With r2SCAN, we obtain for orthorhombic Be(OH)2 (beryllium hydroxide) (space group P212121) a volume of 7.3 Å³/atom. Experimentally, it has a volume of 7.36 Å³/atom (50 K, diffraction).
Calculations on BaBiO2(NO3) (space group Cm) with r2SCAN yield a volume of 16.6 Å³/atom.
With r2SCAN, we obtain for orthorhombic LiNb2O5 (space group Cmcm) a volume of 12.5 Å³/atom.
Calculations on orthorhombic AsPSiZn (space group I212121) with r2SCAN yield a volume of 20.1 Å³/atom.
Calculations on TlH5P2O8 (space group C2/c) with r2SCAN yield a volume of 11.6 Å³/atom. In experiments on it, the volume is 11.78 Å³/atom (diffraction).
With r2SCAN+rVV10, we obtain for InAlSe2 (space group I4/mcm) a volume of 25.1 Å³/atom.
Calculations on rock salt zinc oxide with r2SCAN yield a volume of 9.7 Å³/atom. As measured, ZnO (P63mc) has a volume of 11.80 Å³/atom (diffraction).
Calculations on orthorhombic La3NbO7 (space group Cmcm) with r2SCAN yield a volume of 15.0 Å³/atom. Measurements on La3NbO7 (Cmcm) find a volume of 15.01 Å³/atom (diffraction).
Calculations on triclinic CuSeO4·H2O (space group P-1) with r2SCAN yield a volume of 10.7 Å³/atom. Measurements on it find a volume of 10.67 Å³/atom (diffraction).
Calculations on rutile rhodium dioxide with r2SCAN yield a volume of 10.4 Å³/atom.
With r2SCAN, we obtain for Mn3As2 (space group C2/m) a volume of 17.1 Å³/atom.
With r2SCAN+rVV10, we obtain for monoclinic Cr3MoSe8 (space group Pm) a volume of 20.3 Å³/atom.
With r2SCAN+rVV10, we obtain for orthorhombic PbIBr (lead bromide iodide) (space group Pnma) a volume of 33.6 Å³/atom.
With r2SCAN+U, we obtain for Sr2AlWO6 (space group I4/mmm) a volume of 11.7 Å³/atom.
With r2SCAN+U+rVV10, we obtain for orthorhombic Mo2O5 (molybdenum pentoxide) (space group Pmmn) a volume of 13.6 Å³/atom.
Calculations on quadruple perovskite Bi2Cl12Cs4Mn with r2SCAN+U+rVV10 yield a volume of 31.1 Å³/atom.